rhombohedral CdTlAs3O6 in #146 | AM05 | one-third of the trace of the high-frequency dielectric tensor: 3.908 | n_avg (long-wavelength limit, mean over directions): 1.977 | birefringence Δn (ne − no): 0.017
orthorhombic SrCa3S4 in #65 | r2SCAN | one-third of the trace of the high-frequency dielectric tensor: 4.512 | n_avg (long-wavelength limit, mean over directions): 2.124
trigonal Cd4Be2STe5 in #156 | r2SCAN (remark: doubtful) | one-third of the trace of the high-frequency dielectric tensor: 7.120 | n_avg (long-wavelength limit, mean over directions): 2.668
cubic CuBC4N4 in #215 | LDA | one-third of the trace of the high-frequency dielectric tensor: 3.177 | n_avg (long-wavelength limit, mean over directions): 1.782 | birefringence Δn (ne − no): 0.000
Cs2Ac2SeS3 in Pm | r²SCAN+D4 | one-third of the trace of the high-frequency dielectric tensor: 4.199 | n_avg (long-wavelength limit, mean over directions): 2.049
tetragonal BeHgS2 in #115 | PBEsol (remark: doubtful) | one-third of the trace of the high-frequency dielectric tensor: 7.834 | n_avg (long-wavelength limit, mean over directions): 2.799
Lu6WO12 in R-3 | PBEsol | one-third of the trace of the high-frequency dielectric tensor: 4.824 | n_avg (long-wavelength limit, mean over directions): 2.196 | birefringence Δn (ne − no): -0.048
tetragonal LiLa2AuO2Te2 in #115 | PBEsol (remark: doubtful) | one-third of the trace of the high-frequency dielectric tensor: 8.829 | n_avg (long-wavelength limit, mean over directions): 2.971
cubic Ti4PdPt3Ge4 in #215 | PBEsol (remark: doubtful) | one-third of the trace of the high-frequency dielectric tensor: 19.71 | n_avg (long-wavelength limit, mean over directions): 4.440
Rb4Pd2AsP3 in Pm | r2SCAN (remark: doubtful) | one-third of the trace of the high-frequency dielectric tensor: 6.437 | n_avg (long-wavelength limit, mean over directions): 2.537
chalcopyrite MgSiP2 in #122 | r²SCAN+D3(BJ) | one-third of the trace of the high-frequency dielectric tensor: 7.715 | n_avg (long-wavelength limit, mean over directions): 2.778; vs measured: electronic permittivity 7.622 (single crystal, along c, ellipsometry)
trigonal BaPbSO6 in #149 | LDA | one-third of the trace of the high-frequency dielectric tensor: 4.268 | n_avg (long-wavelength limit, mean over directions): 2.066 | birefringence Δn (ne − no): -0.363
monoclinic Ca6Te2S3Se in #5, constrained to the Sr6Te2S3Se lattice | r2SCAN | one-third of the trace of the high-frequency dielectric tensor: 4.859 | n_avg (long-wavelength limit, mean over directions): 2.204
monoclinic RbKAuAs in #11 | SG4 (remark: doubtful) | one-third of the trace of the high-frequency dielectric tensor: 7.177 | n_avg (long-wavelength limit, mean over directions): 2.679
trigonal LaPtSbO6 in #149 | r²SCAN+D3(BJ)-ATM | one-third of the trace of the high-frequency dielectric tensor: 4.527 | n_avg (long-wavelength limit, mean over directions): 2.128 | birefringence Δn (ne − no): -0.212
LaNbS4 in I41/a | PBEsol (remark: doubtful) | one-third of the trace of the high-frequency dielectric tensor: 9.322 | n_avg (long-wavelength limit, mean over directions): 3.053
monoclinic Cs3NaAuI2Cl in #6 | AK13 | one-third of the trace of the high-frequency dielectric tensor: 2.443 | n_avg (long-wavelength limit, mean over directions): 1.563
rhombohedral NaBa2AgBr6 in #146, under 2 GPa | PBEsol | one-third of the trace of the high-frequency dielectric tensor: 4.001 | n_avg (long-wavelength limit, mean over directions): 2.000 | birefringence Δn (ne − no): -0.057
orthorhombic CsHO in #36, biaxially strained by -1.5% in the (001) plane | AK13 | one-third of the trace of the high-frequency dielectric tensor: 2.537 | n_avg (long-wavelength limit, mean over directions): 1.593
rhombohedral Ba3TaNbO8 in #160 | PBEsol | one-third of the trace of the high-frequency dielectric tensor: 3.833 | n_avg (long-wavelength limit, mean over directions): 1.958
orthorhombic Cs2SbF5 in #63 | r2SCAN | one-third of the trace of the high-frequency dielectric tensor: 2.424 | n_avg (long-wavelength limit, mean over directions): 1.557
GeSiO4 in Cmmm | r²SCAN+D3(BJ) | one-third of the trace of the high-frequency dielectric tensor: 3.593 | n_avg (long-wavelength limit, mean over directions): 1.895
rhombohedral KMgZnBO3Br2 in #146 | PBEsol | one-third of the trace of the high-frequency dielectric tensor: 2.563 | n_avg (long-wavelength limit, mean over directions): 1.601 | birefringence Δn (ne − no): 0.017
monoclinic Sr2As2O2Te3 in #12 | r²SCAN+D4 (remark: doubtful) | one-third of the trace of the high-frequency dielectric tensor: 16.27 | n_avg (long-wavelength limit, mean over directions): 4.033
tetragonal SrPbSe2 in #123 | PBEsol (remark: doubtful) | one-third of the trace of the high-frequency dielectric tensor: 12.46 | n_avg (long-wavelength limit, mean over directions): 3.530
orthorhombic LaNbO4 in #36 | r2SCAN | one-third of the trace of the high-frequency dielectric tensor: 5.006 | n_avg (long-wavelength limit, mean over directions): 2.237; vs measured: LaNbO4 (C2/c): refractive index 2.087 (at 589 nm, least principal value)
trigonal SrZn2F6 in #162, -1% [1-100] uniaxial strain | r²SCAN+D3(BJ)-ATM | one-third of the trace of the high-frequency dielectric tensor: 2.183 | n_avg (long-wavelength limit, mean over directions): 1.478
orthorhombic LuScInF7 in #38 | PBEsol | one-third of the trace of the high-frequency dielectric tensor: 2.855 | n_avg (long-wavelength limit, mean over directions): 1.690
Zn4SSe2Te in I-42m | PBEsol (remark: doubtful) | one-third of the trace of the high-frequency dielectric tensor: 7.591 | n_avg (long-wavelength limit, mean over directions): 2.755
K2TaNbO6 in Imm2 | r²SCAN+D3(BJ) | one-third of the trace of the high-frequency dielectric tensor: 5.003 | n_avg (long-wavelength limit, mean over directions): 2.237; vs measured: KTa0.5Nb0.5O3 (alloy): refractive index 2.275 (film, at 488 nm)
MgZnTe2 in Pmc21, -2.4% biaxial strain in the (100) plane | r²SCAN+D3(BJ)-ATM | one-third of the trace of the high-frequency dielectric tensor: 6.197 | n_avg (long-wavelength limit, mean over directions): 2.489
Ag2CdGeS3Se in Cm | HLE16 | one-third of the trace of the high-frequency dielectric tensor: 4.990 | n_avg (long-wavelength limit, mean over directions): 2.234